First-principles data

BaCdAu2As2 in P-3m1 by hybrid DFT (HSE06) => theoretical band gap Eg 0.00 eV
ReFe in Pmma by DFT (r2SCAN) => theoretical band gap Eg 0.00 eV
Ba2SrHf3O9 in P4/mmm by HSE06@PBE => theoretical band gap Eg 5.40 eV
PbLaAlS4 in P21/m by hybrid DFT (HSE06) => theoretical band gap Eg 2.94 eV
Nb (niobium metal), +1.6% (110) biaxial strain by HISS+SOC => theoretical band gap Eg 0.00 eV [observed: unstrained Nb (Im-3m): band gap = 0 eV (a metal, no gap)]
In3Au2Sb5 in C2/m, on the lattice of In3Ga2Sb5 by DFT (PBEsol) => theoretical band gap Eg 0.00 eV
Bi2STe2 in Cm by DFT (r2SCAN) => theoretical band gap Eg 0.67 eV [observed: Bi2STe2 (R-3m): band gap = 0.22 eV (polycrystal, from the Seebeck coefficient against temperature)]
LiTePSe in R3m by DFT (PBEsol) (remark: doubtful: the gap is so narrow that the bands may be crossed or inverted) => theoretical band gap Eg 0.10 eV
C13H10N4Te5 in C2, -1.5% (010) biaxial strain by r2SCAN+D3(BJ) => theoretical band gap Eg 1.35 eV
InAl3SbAs3 in P3m1 by DFT (PBEsol) => theoretical band gap Eg 0.41 eV
InMoIr2 in P4/mmm, at the lattice parameters of MgMoIr2 by TM => theoretical band gap Eg 0.00 eV
Mg2BeZn2Te5 in I-4m2, -2.4% strain along [110], no Poisson relaxation by DFT (r2SCAN) => theoretical band gap Eg 2.41 eV
CoBr3 (cobalt(III) bromide) in C2/m by RS-DDH => theoretical band gap Eg 2.23 eV
Ca2ZrTiO6 in P4/mmm by GW (G0W0 from r2SCAN) => theoretical band gap Eg 3.59 eV
Li3AuS2 in R32 by HSE12s => theoretical band gap Eg 3.91 eV
Sn2Te5 in C2/m by hybrid DFT (HSE06) => theoretical band gap Eg 0.73 eV
Ta2NbS6 in P-31m, at the lattice parameters of Ta2CrS6 by r2SCAN+D3(BJ) => theoretical band gap Eg 0.00 eV
Y4CoNi3Sn2 in Cm, -1.5% biaxial strain in the (010) plane, other dimensions held by hybrid DFT (HSE06) => theoretical band gap Eg 0.00 eV
Ir3Al in I4/mcm, pressurized to 10 GPa by DFT (PBEsol) => theoretical band gap Eg 0.00 eV
Li2BeSnSe4 in I-4 by DD-r2SCANH => theoretical band gap Eg 3.29 eV
Al6N2P3As in P3m1, at 2 GPa by hybrid DFT (HSE06) => theoretical band gap Eg 0.19 eV
LaSb2O4Cl in P4/mmm by WC => theoretical band gap Eg 0.56 eV
SrAuIn in Pnma by hybrid DFT (HSE06) => theoretical band gap Eg 0.00 eV
NbV3Mo2Si2 in Pmm2, +0.5% strain applied along the [010] axis by DFT (PBEsol) => theoretical band gap Eg 0.00 eV
C8H10N2O6 in P1, at 1.5 GPa by MS-B86bl => theoretical band gap Eg 3.05 eV
V2Se3Te in R3m by optB88-vdW => theoretical band gap Eg 0.00 eV
Ti3GaN2 in P63/mmc, pressurized to 5 GPa by HISS => theoretical band gap Eg 0.00 eV
Pt3SSe3Te2 in Cm by rMS-RPBEl => theoretical band gap Eg 0.00 eV
NpFe2Si2 in I4/mmm, +4.5% (001) biaxial strain, out-of-plane dimension fixed by PBEsol+SOC (remark: doubtful) => theoretical band gap Eg 0.00 eV
Mg4Sn2S3Te3 in P3m1 by hybrid DFT (HSE06) => theoretical band gap Eg 0.38 eV
CdIn3Ir4Rh4Al4 in P-43m by hybrid DFT (HSE06) => theoretical band gap Eg 0.00 eV
RbAgC2 in P42/mmc by HSE12s => theoretical band gap Eg 3.81 eV